Simulation summary

trigonal CV2 [P-3m1], (11-20) biaxial strain, ε = -2%; SCAN; average band velocity magnitude at E_F: 2.389 10⁵ m/s
Ga6PAs5 [Cm], -3% biaxial strain in the (010) plane, other dimensions held; DFT (PBEsol); theoretical direct band gap: 0.886 eV
MgGa2HfO6 [R3], +1.5% uniaxial strain along [0001]; DFT (PBEsol); volume: 10.6 Å³ per atom
Pb3O4 [P42/mbc], +2% biaxial strain in the (100) plane; HSE06 hybrid DFT; theoretical direct band gap: 2.074 eV
cubic In2Ga2PAs3 [F-43m]; HSE06 hybrid DFT; volume: 25.0 Å³ per atom
tetragonal CuTa2O6 [P-421m]; DFT (PBEsol); volume: 11.4 Å³ per atom
monoclinic AuO [P21/c]; TM; volume: 14.3 Å³ per atom
HfSSe [P2]; rev-vdW-DF2 (remark: doubtful: it relaxed to a cell whose proportions differ from the given one's by over 8%); K_0: 21 GPa
orthorhombic NiPt2Cu3 [Pmmm]; DFT-LDA; N(E) within ~0.2 eV of E_F: 0.891 states/eV per atom; spin polarization near the Fermi level: -27.63 %; largest local spin magnetic moment μ_spin: 0.546 μB
hexagonal La3MnAlS7 [P63], ferromagnetic (0001) planes stacked antiferromagnetically; HSE06 hybrid DFT; theoretical E_gap: 3.01 eV
orthorhombic Pd4Mn5 [Immm]; r2SCAN meta-GGA (remark: not the ground state; doubtful: it relaxed to a cell whose proportions differ from the given one's by over 8%); lowest optical-branch frequency at the BZ center (negative for an imaginary mode): 26.95 1/cm
cubic KNbO3, +3% uniaxial strain parallel to [001]; AM05; theoretical E_gap: 1.35 eV
Cd5HgSSe5 [P3m1]; DFT-LDA; heat of formation: -0.48 eV/atom
chalcopyrite AgAlS2, under +1.5% shear between [110] and [001]; GW (G₀W₀@PBEsol); theoretical direct band gap: 3.020 eV [measured: unstrained AgAlS2 (I-42d): band gap 3.13 eV (single crystal, room-temperature gap)]
trigonal CdZn5Se4Te2 [P31m], (0001) biaxial strain, ε = +1.6%; vdW-DF3-opt2; theoretical direct band gap: 0.671 eV
trigonal Hg6S4SeTe [P3m1]; DFT (PBEsol); volume: 27.6 Å³ per atom
tetragonal RuCu3Al5 [I-4m2], -1.2% uniaxial strain parallel to [100]; DFT (PBEsol); volume: 15.3 Å³ per atom
tetragonal FeIr4Cd3 [P4/mmm]; DFT (PBEsol); K_0: 205 GPa
gamma-MgH2; PBE0; theoretical E_gap: 5.47 eV
monoclinic AuAgC4P4 [P2/c]; DFT (PBEsol); theoretical density: 3.458 g/cm3; average nearest-neighbor distance ⟨d_NN⟩: 1.711 Å; a: 6.165 Å; b: 5.112 Å; cell parameter along the c axis: 14.81 Å; β (conventional cell): 101.3 deg
TaZr2C [Cmmm], on the lattice of TaTi2C; DFT (PBEsol); S-wave velocity of the polycrystalline material: 2.881 km s⁻¹; Debye temperature from elastic constants: 399.9 K
orthorhombic Li9BiSb2 [Immm], +1.5% (001) biaxial strain, out-of-plane dimension fixed; r2SCAN meta-GGA; theoretical direct band gap: 1.073 eV
trigonal Mg3Cd2ZnSe6 [P3m1]; PET-OMat-S (machine-learned potential) (remark: without LO-TO splitting); highest-frequency Γ mode without LO–TO splitting: 303 1/cm
orthorhombic Ba3BiAs4 [Immm], +2.25% uniaxial strain parallel to [001]; r2SCAN+SOC (remark: doubtful); N(E) within ~0.2 eV of E_F: 0.367 states/eV per atom
trigonal Ga4AlBAs6 [P3m1], (11-20) biaxial strain, ε = -2%; SevenNet-0 (machine-learned potential); volume: 21.3 Å³ per atom
tetragonal Pt2CuAl4 [I4/mmm], with the lattice vectors of Co2CuAl4; DFT (PBEsol) (remark: doubtful); elastic modulus C11: 303.6 GPa; elastic modulus C12: 156.6 GPa
InGaPSb [P2221], on the lattice of InAlPSb; DFT (PBEsol); modulus of rigidity (Hill average): 29.85 GPa; E_VRH: 76.09 GPa; Poisson's ratio (Hill): 0.275; isotropic aggregate V_P: 4.303 km s⁻¹; S-wave velocity of the polycrystalline material: 2.398 km s⁻¹; Debye temperature from elastic constants: 265.1 K
tetragonal Fe3Pt2Co5 [P4/mmm]; DFT (PBEsol); theoretical density: 12.07 g/cm3; average nearest-neighbor distance ⟨d_NN⟩: 2.433 Å; a: 2.785 Å; cell parameter along the c axis: 15.12 Å; average distance from the Co site to its 12 nearest neighbors: 2.581 Å
cubic Ti6AuIn [Pm-3], 1.5 GPa; rev-vdW-DF2 (remark: doubtful: the average over energy may be far from the value at the Fermi level itself, and can even change the other way); N(E) within ~0.2 eV of E_F: 1.004 states/eV per atom
monoclinic CoTeI [P21/m]; DFT-LDA; average electron effective mass: 0.39 mₑ
AgZnIn2 [R-3m], +2.4% biaxial strain in the (0001) plane; DFT-LDA (remark: doubtful); average band velocity magnitude at E_F: 9.633 10⁵ m/s
In3AuAl3Ge2 [P-62m], -1.2% biaxial strain in the (10-10) plane; r2SCAN+SOC (remark: doubtful); N(E) within ~0.2 eV of E_F: 0.318 states/eV per atom